Simulation summary

NbY4N5 [No. 79] by PBEsol+DMFT -> largest local d moment surviving at long times in the paramagnet 0.139 μB, largest instantaneous d-electron local moment 1.580 μB, quasiparticle mass enhancement factor m*/mb 1.079
LaBa3O4(100) slab [No. 139], 5.4 Å film by PBEsol -> near-Fermi-level density of states (DOS, window half-width ≈ 0.2 eV) 0.395 states/eV per atom
CaMg3Zn [P21/m], (001) surface, 7.8 Å film by r2SCAN -> surface formation energy 0.69 J m-2
Al3Ga4Ag(010) slab [No. 12], 5.8 Å film by PBEsol (remark: doubtful: the cells may differ in a second way, such as a distortion that only some of them made, so their differences needn't come from the stated change) -> work function 4.30 eV
PdCu3 [P63/mmc], (10-10) surface, 9.0 Å film by r2SCAN+D3(BJ) -> near-Fermi-level density of states (DOS, window half-width ≈ 0.2 eV) 0.260 states/eV per atom
Bi2Rh2Y [No. 59] by TM (remark: doubtful: it includes the strain energy of another functional's geometry) -> ΔEf -0.50 eV atom⁻¹
HfTeSe4 [No. 10] by HSE06+D3(BJ) (remark: doubtful: it includes the strain energy of another functional's geometry) -> ΔEf -0.73 eV atom⁻¹
corundum-type In2O3 [R-3c], Ca substituting for In, 1 in 16 by LDA -> net spin magnetic moment per cell 1 μB, largest local magnetic moment (spin contribution) 0.070 μB
CuAuPdSc [No. 119], silver substituting for palladium (Ag_Pd), 1 in 8 by PBEsol -> near-Fermi-level density of states (DOS, window half-width ≈ 0.4 eV) 0.370 states/eV per atom
Sn6Ru4Y [No. 121], indium substituting for tin (In_Sn) (site 1 of 2), 1 in 18 by LDA (remark: doubtful: it includes the strain energy of another functional's geometry) -> energy of substitution 0.84 eV
stannite-type SnHgCu2Te4, palladium substituting for tin (Pd_Sn), 1 in 4 by r2SCAN -> energy of substitution 0.73 eV
Cs2PSe5 [P-1], Te substituting for P, 1 in 4 by DD-PBE0 (remark: doubtful) -> theoretical widest DOS gap near the Fermi level EF 1.350 eV
Co2La [No. 191] by PBEsol+SOC -> near-Fermi-level density of states (DOS, window half-width ≈ 0.2 eV) 1.006 states/eV per atom, largest local magnetic moment (spin contribution) 0.769 μB, maximum magnitude of the site-projected orbital moment 0.058 μB
In2GaAlSe6 [C2/c], (001) surface, 5.3 Å film by HSE06 -> theoretical band gap 2.40 eV
SnSi4C5 [No. 8], nitrogen substituting for carbon (N_C) (site 2 of 5), 1 in 15 by r2SCAN -> energy of substitution -0.11 eV
Zn3MgS4 [No. 156], phosphorus substituting for sulfur (P_S) (site 7 of 8), 1 in 24 by HSE06 -> theoretical widest DOS gap near the Fermi level EF 2.458 eV, theoretical HOMO-LUMO energy gap ΔEHL 0.000 eV, net spin magnetic moment per cell 1 μB, largest local magnetic moment (spin contribution) 0.320 μB [experiment: Zn0.75Mg0.25S (alloy, P63mc): band gap = 3.95 eV (film, 300 K, optical transmission)]
Rh2PdSe4 [No. 227] by r2SCAN -> near-Fermi-level density of states (DOS, window half-width ≈ 0.4 eV) 0.523 states/eV per atom
Cd3MgSe2Te2 [No. 35] by SCAN+rVV10 -> theoretical widest DOS gap near the Fermi level EF 1.167 eV, theoretical HOMO-LUMO energy gap ΔEHL 1.167 eV
SnPt2O6 [C2/m], sheet, 2 layers by PBEsol -> theoretical band gap 1.66 eV
HgBeS2(110) slab [No. 122], 5.8 Å film by HSE06 -> mean NN distance 2.134 Å, distance between the top and bottom atomic planes of the slab 4.529 Å, shortest interatomic distance 2.005 Å
NbCaO3(11-20) slab [No. 161], 8.3 Å film by HISS -> theoretical band gap 0.00 eV
Sc6Si2C [Fm-3m], (111) surface, 20.0 Å film by HSE12s (remark: doubtful: it includes the strain energy of another functional's geometry) -> surface formation energy 1.13 J m-2
Pd3IrSc4 [No. 123], neutral iridium-on-scandium antisite (Ir_Sc) (next to 4 Ir, 4 Pd and 6 Sc), 32-atom cell, from the pure elements by N12 (remark: doubtful: it includes the strain energy of another functional's geometry) -> defect formation enthalpy ΔHf 2.05 eV
W2NaRb3O8 [No. 164], vanadium substituting for tungsten, 1 in 6 by r2SCAN -> net spin magnetic moment per cell 1 μB, largest local magnetic moment (spin contribution) 0.386 μB
CuPdSr3 [No. 11] by r2SCAN -> cell volume per atom 33.4 A^3/atom
La4Pt4MgIn [P4/m] by PET-OMAD-S (machine-learned potential) -> K0 78 GPa
NiV [No. 129] by PBEsol -> lowest ω_opt(Γ) (< 0 if imaginary) 200.1 1/cm
Ti3Mo13 [Amm2], Hf substituting for Ti (next to 12 Mo and 2 Ti), 1 in 6 by r2SCAN -> near-Fermi-level density of states (DOS, window half-width ≈ 0.4 eV) 0.603 states/eV per atom
γ-magnesium orthosilicate, tellurium substituting for silicon (Te_Si), 1 in 8 by mBEEF -> theoretical widest DOS gap near the Fermi level EF 3.482 eV, theoretical HOMO-LUMO energy gap ΔEHL 3.482 eV [experiment: undoped Mg2SiO4 (forsterite, Pnma): band gap = 8.7 eV (300 K, normal-incidence specular reflectance)]
LuGe2TaO8 [No. 82], nitrogen substituting for oxygen (N_O) (site 2 of 2), 1 in 16 by r2SCAN+rVV10 -> theoretical HOMO-LUMO energy gap ΔEHL 1.627 eV
PdCs2S2(100) slab [No. 36], 7.4 Å film by HSE06 -> electron affinity χ 1.31 eV
NbZrHf2S8 [No. 6], neutral sulfur interstitial (S_i), 24-atom cell, from the pure elements by PET-OMAD-S (machine-learned potential) (remark: doubtful: it includes the strain energy of another functional's geometry) -> defect formation enthalpy ΔHf 0.99 eV